[r2SCAN+U] AlVO4 (aluminum vanadium oxide) (Cmcm): cell volume per atom = 10.8 Å^3/atom
[r2SCAN+rVV10] Mg8Hg7RuSe8S8 (Cm): net spin moment = 0.12 μ_B/atom
[r²SCAN] Zr-Pt compound ZrPt3 (P63/mmc): G = 96 GPa, Young's modulus (Y) = 253 GPa
[r2SCAN+rVV10] CsSc17Hf5Se24S12 (P2/m): theoretical density = 4.38 g/cm3, energy relative to the most stable decomposition products = 30 meV per atom, E_coh = 5.44 eV atom⁻¹
[GGA-PBEsol] Zr5Ge3O (P63/mcm): cell volume per atom = 16.9 Å^3/atom
[r2SCAN+rVV10] (010)-oriented KSiF5 surface (Cm): surface energy γ = 0.23 J/m^2
[r²SCAN] Ba-Pd compound Ba4Pd (Cmcm) (remark: the magnetic order is undecided): maximum local moment m_max = 0.06 μB, saturation magnetic polarisation Js = 0.01 T
[HSE06+D3] orthorhombic BaCu2Se2: computed minimum direct energy gap = 1.72 eV, computed electronic band gap Eg with SOC included = 1.66 eV, theoretical density = 6.81 g/cm3, energy relative to the most stable decomposition products = -51 meV per atom [experiment: band gap = 1.63 eV (diffuse reflectance)]
[r2SCAN+rVV10] ZrSeS (F-43m): enthalpy of formation = -1.67 eV atom⁻¹
[r²SCAN] L12 TiAl3 (Pm-3m): mean energy for a set of vacant lattice sites = 0.69 eV
[r2SCAN+rVV10] Ca6Bi2S9 (Cmcm): enthalpy of formation = -1.86 eV atom⁻¹
[r²SCAN] Co4AgSb12 (cobalt silver antimonide) (Im-3), (100) surface plane, spin polarisation off: surface energy γ = 0.73 J/m^2
[r²SCAN] CsAgZrS3 (cesium silver zirconium sulfide) (P21/m), (11-1) surface plane: surface energy γ = 0.34 J/m^2
[r²SCAN] Cs2SnF4 (cesium tin fluoride) (Pnma), (010) surface plane: E_vac − E_VBM (semilocal DFT) = 4.64 eV, electron affinity χ from a semilocal functional = 1.97 eV
[r²SCAN] Mg4Ta5C8 (magnesium tantalum carbide) (Immm): enthalpy of formation = -0.26 eV atom⁻¹
[r²SCAN] Mg-Hf-Zn-Al compound MgHf2ZnAl8 (Pmm2): cell volume per atom = 16.7 Å^3/atom